1. CsCuZrS3 (space group Cmcm), on the r2SCAN structure: PBE0 calculated direct band gap 2.21 eV [measured: band gap 1.42 eV (diffuse reflectance)]